First-principles data

[DFT-r2SCAN] monoclinic Er2NiGe in P2_1/m, #11: bulk modulus = 90 GPa
[r²SCAN, from the Fermi surface] tetragonal Mg4PdCu in I422, #97: mean plasma frequency = 6.71 eV
[DFT-r2SCAN] LiY2Si2 in P4/mbm: bulk modulus = 71 GPa
[r²SCAN+rVV10] monoclinic Sb3Te2S2 in C2/m, #12, (40-1) face: surface energy = 0.23 J/m²
[Boltzmann equation in r²SCAN] tetragonal Al2SiSe in I-42d, #122: share of the lattice thermal conductivity that is tunnelling between modes at 300 K by the Boltzmann equation in r2SCAN = 0.78 %, ratio of the best direction's lattice thermal conductivity to the worst's at 300 K by the Boltzmann equation in r2SCAN = 1.06, lattice thermal conductivity in its worst direction at 300 K by the Boltzmann equation in r2SCAN = 17.45 W/(m K), mean width of the phonons, as a share of their frequency, at 300 K by the Boltzmann equation in r2SCAN = 0.77 %, mean lattice thermal conductivity at 300 K by the Boltzmann equation in r2SCAN = 18.15 W/(m K), mean lattice thermal conductivity in r2SCAN at 300 K in grains of 20 nm = 4.14 W/(m K)
[DFT-HSE06] tetragonal ZnBeO2 in I-42d, #122: lattice thermal conductivity in its best direction at 300 K by the Boltzmann equation in HSE06 = 27.57 W/(m K), rise in the lattice thermal conductivity in HSE06 at 300 K with one isotope of each element = 5.5 %
[AMSET without the carriers' screening of phonons (r²SCAN's bands fitted to HSE06's, with spin-orbit coupling)] BaSnI4 in P2/c: mobility of electrons at 900 K by AMSET = 0.0 cm²/(V s), peak power factor with electrons at 900 K by AMSET = 0.7 μW/(cm K²), Seebeck coefficient with 10¹⁹ electrons per cm³ at 900 K by AMSET = -555 μV/K, peak figure of merit with electrons at 900 K for an assumed lattice = 0.06, mobility of electrons at 900 K by AMSET along the second-best axis = 0.0 cm²/(V s), rate at which polar phonons scatter electrons in the pure crystal at 900 K = 2212.3 per ps
[r²SCANh] Bi12TiO20 in I23: volume = 16.1 Å³ per atom [lab value: volume = 16.09 Å³/atom (293 K, diffraction)]
[DFT-r2SCAN] monoclinic V2Cu in P2_1/m, #11: formation energy = 0.02 eV per atom
[DFT-r2SCAN] cubic Ca4Ru6O19 in I23, #197: density = 4.76 g/cm³, energy above competing phases = 60 meV/atom, cohesive energy = 5.17 eV/atom
[DFT-HSE06] Sr3Mo2O9 in C2/c: volume = 13.2 Å³ per atom
[DFT-r2SCAN] orthorhombic RbAg3Al2 in Cmcm, #63, (120) face (remark: perhaps lowered by a distortion): surface energy = 0.72 J/m²
[DFT-HSE06] orthorhombic Li2CaBr4 in Cmmm, #65: theoretical band gap = 5.79 eV
[DFT-r2SCAN] tetragonal PdAu in I4_1/amd, #141: bulk modulus = 169 GPa
[r²SCAN+U+rVV10] tetragonal TiSn2O6 in P4_2/mnm, #136: lattice thermal conductivity in its best direction at 300 K by the Boltzmann equation in r2SCAN+U = 24.90 W/(m K), rise in the lattice thermal conductivity in r2SCAN+U with dispersion forces at 300 K with one isotope of each element = 2.8 %
[DFT-r2SCAN] monoclinic NaMg9Al3 in C2/m, #12: volume = 22.2 Å³ per atom